hcp cadmium metal (P63/mmc, #194), -4.5% biaxial strain in the (10-10) plane, other dimensions held; PBEsol; lowest optical phonon at the zone centre (negative if imaginary) 46.05 cm⁻¹
tetragonal Sr2HfFeO6 (P4/mmm, #123); PBEsol; formation energy -2.8 eV/atom
AlB2-type hafnium diboride; SevenNet-l3i5 (machine-learned potential); elastic constant C44 150.6 GPa; Poisson's ratio (Hill average) 0.245; longitudinal speed of sound in a polycrystal 6.473 km/s; transverse speed of sound in a polycrystal 3.763 km/s; elastic Debye temperature 577.6 K; vs lab value: Poisson's ratio = 0.12 (298 K), Debye temperature = 499 K (calorimetric, low temperature, acoustic modes only convention, low-temperature heat capacity)
orthorhombic ordered GaP0.8Sb0.2 (Imm2, #44); PBE; computed smallest direct gap 0.480 eV
PtBi2 (P31m); LDA; computed band gap 0.0 eV; vs lab value: band gap = 0 eV (trigonal layered, metallic, no gap)
InGaSSe (P-6m2), +2% biaxial strain in the (0001) plane; PET-MAD-S 1.6+D3(BJ) (machine-learned potential); energy relative to the unstrained cell 6.398 meV/atom; mean in-plane stress, positive in tension 1.983 GPa
Sc3InN4 (Cmmm), -2.4% biaxial strain in the (001) plane; HSE06; computed smallest direct gap 1.694 eV
trigonal ordered Ga0.25Al0.75N (P3m1, #156), +0.8% uniaxial strain along [0001]; PET-MAD-S 1.6+D3(BJ) (machine-learned potential) (remark: without LO-TO splitting); highest zone-center phonon frequency 819 cm-1
Sn3As4 (P-43m); PET-OMat-S (machine-learned potential); shear modulus (Hill average) 28.05 GPa; Young's modulus (Hill average) 67.27 GPa; elastic constant C11 66.45 GPa; elastic constant C12 22.72 GPa; elastic constant C44 33.13 GPa; Poisson's ratio (Hill average) 0.199
tetragonal CdSnO2 (P4mm, #99), on the lattice of MgSnO2; PBE+D3(BJ); mean distance to the nearest neighbour 2.194 Å; mean distance from the Cd site to its 4 nearest neighbours 2.230 Å
monoclinic In3Na5O4 (C2/m, #12); SevenNet-0 (machine-learned potential); lowest optical phonon at the zone centre (negative if imaginary) -131.5 cm⁻¹
orthorhombic PbTiO3 (lead titanium oxide) (Amm2, #38); CHGNet 0.3.0 (machine-learned potential); lowest optical phonon at the zone centre (negative if imaginary) 40.61 cm⁻¹
InAlPSb (Pmm2), +1.2% uniaxial strain along [001]; PBEsol+D3(BJ); computed band gap 0.4 eV
trigonal CaCd2P2 (P-3m1, #164), -2% biaxial strain in the (0001) plane; PET-OMat-S (machine-learned potential); volume 22 Å³/atom; vs lab value: unstrained CaCd2P2 (P-3m1): volume = 22.28 Å³/atom (diffraction)
tetragonal Sr3MgFe2O6 (P4/mmm, #123); LDA; formation energy -2.4 eV/atom
Ba2SnTiO6 (P4/mmm), +0.5% biaxial strain in the (110) plane; rigid-ion Morse (force field); volume 14 Å³/atom
rhombohedral RhCo3Si4 (R3, #146); PBE (remark: doubtful); shear modulus (Hill average) 100.8 GPa; Young's modulus (Hill average) 261.6 GPa; elastic constant C11 346.2 GPa; elastic constant C12 144.4 GPa; elastic constant C13 146.9 GPa; elastic constant C33 370.1 GPa
zinc blende Si0.5Ge0.5, +1.6% biaxial strain in the (001) plane, other dimensions held; PBEsol (remark: without LO-TO splitting); highest zone-center phonon frequency 393 cm-1; vs lab value: Si0.5Ge0.5 (diamond-type random alloy, Fd-3m): highest zone-centre phonon = 490 cm⁻¹ (film, 300 K, Raman scattering)
Be3B2O6 (P42/mnm), -3% uniaxial strain along [100], other dimensions held; PBEsol; mean distance to the nearest neighbour 1.525 Å; shortest distance from O to its first shell of neighbours 1.451 Å; longest distance from O to its first shell of neighbours 1.470 Å
Ti2PtNiSi4 (Pm), -0.5% biaxial strain in the (001) plane; LDA; longest distance from Ni to its first shell of neighbours 2.367 Å; strain normal to the (001) plane 0.519 %
orthorhombic CaHfO2Se (Amm2, #38), at 10 GPa; WC; volume 16 Å³/atom
Co2Ag2AlAs (P3m1), +4.5% uniaxial strain along [0001]; PBEsol; density of states within about 0.2 eV of the Fermi level 0.679 states/eV per atom; largest spin moment on one atom 0.000 μB
tetragonal ordered Zn0.5Hg0.5S (P-4m2, #115); PBEsol; density 6.185 g/cm³; mean distance to the nearest neighbour 2.387 Å; lattice constant a 3.947 Å; lattice constant c 5.689 Å; mean distance from the Zn site to its 4 nearest neighbours 2.339 Å
CuAu-ordered Ga0.5In0.5P; PBEsol (remark: doubtful); static dielectric constant 14